compound, symmetry, system, functional, volume [Å³/atom], experiment
W2SSeTe2, #156, -, rev-vdW-DF2, 22.2, -
NiLaSb, #194, -, BEEF-vdW, 24.2, -
PtRbCsH4, #119, -, PET-OMat-S (machine-learned potential), 23.3, -
pyrochlore V2Lu2O7, -, -, PBEsol, 10.9, -
C18H12Br4, #2, under an applied pressure of 6 GPa, rVV10, 9.9, -
TiCu2Al, Fm-3m, +2.4% biaxial strain in the (111) plane, r2SCAN, 13.9, unstrained TiCu2Al (Fm-3m): volume 13.66 Å³/atom (diffraction)
MnB4 (manganese tetraboride), #71, -, PET-OMat-S (machine-learned potential), 7.3, MnB4 (C2/m): volume 7.33 Å³/atom (diffraction)
D0a Ni3Ta, -, -, LDA, 11.6, volume 12.22 Å³/atom (diffraction)
Pd3Pt3Lu2, #47, -, r2SCAN, 16.7, -
GaCuPd2, #123, -, HSE06, 13.9, -
PdPtFe6, #8, -, EAM (force field), 12.3, -
V5Nb, #164, -, r2SCAN, 14.1, -
Al4CuRu, #12, -, PBEsol, 13.8, -
Cu2CeLaSi2, #187, -, PBEsol, 19.9, -
α-NbO2, I41/a, -, LDA, 11.4, volume 11.59 Å³/atom (diffraction)
BAl4PSb4, #160, -, MACE-MPA-0 (machine-learned potential), 25.5, -